Simulation summary

HSE12s predicts that WRu$_3$CoSi$_5$ (No. 99) has a density of states N(E) averaged over approximately E$_F$ ± 0.2 eV of 0.378 states/eV per atom.

GGA-PBEsol predicts that MgScTa (No. 107) (cell parameters taken from MgScZr) has a density of states N(E) averaged over approximately E$_F$ ± 0.2 eV of 0.967 states/eV per atom, an average Fermi velocity of 2.740 10⁵ m/s, a second-order elastic constant C$_{11}$ of 99.62 GPa, a second-order elastic constant C$_{12}$ of -3.15 GPa, a second-order elastic constant C$_{13}$ of 56.69 GPa and a second-order elastic constant C$_{33}$ of 28.23 GPa.

GGA-PBEsol predicts that UCo$_2$Ge$_2$ (No. 139) has a density of states N(E) averaged over approximately E$_F$ ± 0.2 eV of 1.788 states/eV per atom, a degree of spin polarisation around E$_F$ of 67.99 % and a maximum atom-resolved spin moment of 1.515 μB.

r²SCAN gives Ta2NbIr3Ga3 (Amm2) (on the lattice of Ta2NbIr3Al3) a density of states N(E) averaged over approximately E$_F$ ± 0.2 eV of 0.356 states/eV per atom.

HSE gives AgCu3 (C2/m) (+2.4% biaxial strain in the (001) plane, other dimensions held) a density of states N(E) averaged over approximately E$_F$ ± 0.2 eV of 0.231 states/eV per atom and an average Fermi velocity of 13.47 10⁵ m/s.

r²SCAN gives Hf2NbMo3 (R-3m) (+1% biaxial strain in the (0001) plane) a density of states N(E) averaged over approximately E$_F$ ± 0.2 eV of 0.562 states/eV per atom, a total energy per atom referenced to zero strain of 3.512 meV per atom and a half-trace of the in-plane stress tensor (compression negative) of 3.081 GPa.

GGA-PBEsol gives Sc2PdSb3 (P-4m2) (remark: doubtful) a density of states N(E) averaged over approximately E$_F$ ± 0.2 eV of 0.645 states/eV per atom.

GGA-PBEsol predicts that Sr2ScCuO6 (Fm-3m) has a density of states N(E) averaged over approximately E$_F$ ± 0.2 eV of 0.564 states/eV per atom.

WC gives AgCu$_8$ (No. 162) (+0.5% uniaxial strain parallel to [1$\bar{1}$00]) (remark: doubtful: the k-mesh, or the interpolation on it, may be too coarse) a density of states N(E) averaged over approximately E$_F$ ± 0.2 eV of 0.255 states/eV per atom.

TM gives MoCr$_8$ (No. 139) a density of states N(E) averaged over approximately E$_F$ ± 0.2 eV of 0.648 states/eV per atom.

GGA-PBEsol gives Sc$_2$AgZn (No. 51) (+1.5% biaxial strain parallel to (001)) a density of states N(E) averaged over approximately E$_F$ ± 0.2 eV of 0.895 states/eV per atom, a total energy per atom referenced to zero strain of 3.895 meV per atom and a half-trace of the in-plane stress tensor (compression negative) of 2.204 GPa.

r²SCAN gives Ti$_2$Pt$_3$Rh$_3$ (No. 166) (cell parameters taken from Ti$_2$Zn$_3$Rh$_3$) a density of states N(E) averaged over approximately E$_F$ ± 0.2 eV of 0.528 states/eV per atom.

r²SCAN predicts that BaAl$_4$ (No. 139) (+1.5% biaxial strain parallel to (001)) has a density of states N(E) averaged over approximately E$_F$ ± 0.2 eV of 0.277 states/eV per atom, a total energy per atom referenced to zero strain of 3.151 meV per atom and a half-trace of the in-plane stress tensor (compression negative) of 1.403 GPa.

HSE gives MgLa$_3$O (No. 47) a density of states N(E) averaged over approximately E$_F$ ± 0.2 eV of 0.708 states/eV per atom, a Voigt–Reuss–Hill shear modulus of 26.97 GPa, a VRH Young's modulus of 67.86 GPa, a Hill-averaged Poisson ratio of 0.258, a speed of sound (longitudinal, polycrystalline) of 3.879 km/s and a shear sound speed (polycrystalline) of 2.216 km/s.

GGA-PBEsol predicts that MnFeCoNi (No. 160) (+3% biaxial strain parallel to (0001)) has a density of states N(E) averaged over approximately E$_F$ ± 0.2 eV of 1.405 states/eV per atom, an average Fermi velocity of 2.425 10⁵ m/s, a degree of spin polarisation around E$_F$ of -13.17 %, a maximum atom-resolved spin moment of 2.330 μB, a total energy per atom referenced to zero strain of 27.11 meV per atom and a half-trace of the in-plane stress tensor (compression negative) of 12.96 GPa.

rev-vdW-DF2 gives Zr$_3$S$_3$Se$_2$Te (No. 8) (-1.5% biaxial strain parallel to (001)) a density of states N(E) averaged over approximately E$_F$ ± 0.2 eV of 0.184 states/eV per atom, a total energy per atom referenced to zero strain of 4.267 meV per atom and a half-trace of the in-plane stress tensor (compression negative) of -1.739 GPa.

MS0 gives ScTaPt4Ga2 (P-6m2) (at 9 GPa) a density of states N(E) averaged over approximately E$_F$ ± 0.2 eV of 0.404 states/eV per atom.

Experiment gives unstrained Fe2B (tetragonal CuAl2-type, I4/mcm) an ordered moment of 1.9 μB (for Fe). r2SCAN+rVV10 predicts that Fe2B (I4/mcm) (+2.4% biaxial strain in the (001) plane) has a density of states N(E) averaged over approximately E$_F$ ± 0.2 eV of 0.482 states/eV per atom, a degree of spin polarisation around E$_F$ of -53.89 % and a maximum atom-resolved spin moment of 2.491 μB.

GGA-PBEsol gives NaAlSi (No. 129) (-1% biaxial strain parallel to (001)) a density of states N(E) averaged over approximately E$_F$ ± 0.2 eV of 0.156 states/eV per atom, a total energy per atom referenced to zero strain of 1.782 meV per atom and a half-trace of the in-plane stress tensor (compression negative) of -1.171 GPa.

GGA-PBEsol predicts that Cr$_2$Ni$_2$AgAu$_3$ (No. 69) (cell parameters taken from Cr$_2$Pd$_2$AgAu$_3$) has a density of states N(E) averaged over approximately E$_F$ ± 0.2 eV of 0.764 states/eV per atom, a degree of spin polarisation around E$_F$ of 77.54 %, a Voigt–Reuss–Hill shear modulus of 42.79 GPa, a VRH Young's modulus of 113.7 GPa, a maximum atom-resolved spin moment of 3.532 μB and a Hill-averaged Poisson ratio of 0.328.

GGA-PBEsol predicts that CeAu2Ga2 (I4/mmm) (remark: doubtful) has a density of states N(E) averaged over approximately E$_F$ ± 0.2 eV of 1.754 states/eV per atom.

AM05 gives PdNi2In (P4/mmm) a density of states N(E) averaged over approximately E$_F$ ± 0.2 eV of 1.064 states/eV per atom, an average Fermi velocity of 2.430 10⁵ m/s, a degree of spin polarisation around E$_F$ of -41.90 % and a maximum atom-resolved spin moment of 0.275 μB.

r²SCAN predicts that WNiP (No. 189) (ε = -3.6% along [0001], all other strain components zero) has a density of states N(E) averaged over approximately E$_F$ ± 0.2 eV of 0.641 states/eV per atom, a total energy per atom referenced to zero strain of 18.08 meV per atom and a uniaxial stress (+ tensile, − compressive) of -13.50 GPa.

GGA-PBEsol gives Mn$_6$CO$_2$ (No. 162) (pressure: 10 GPa) a density of states N(E) averaged over approximately E$_F$ ± 0.2 eV of 0.975 states/eV per atom, a degree of spin polarisation around E$_F$ of 21.87 %, a Voigt–Reuss–Hill shear modulus of 81.24 GPa, a VRH Young's modulus of 215.0 GPa, a second-order elastic constant C$_{11}$ of 286.6 GPa and a second-order elastic constant C$_{12}$ of 145.0 GPa.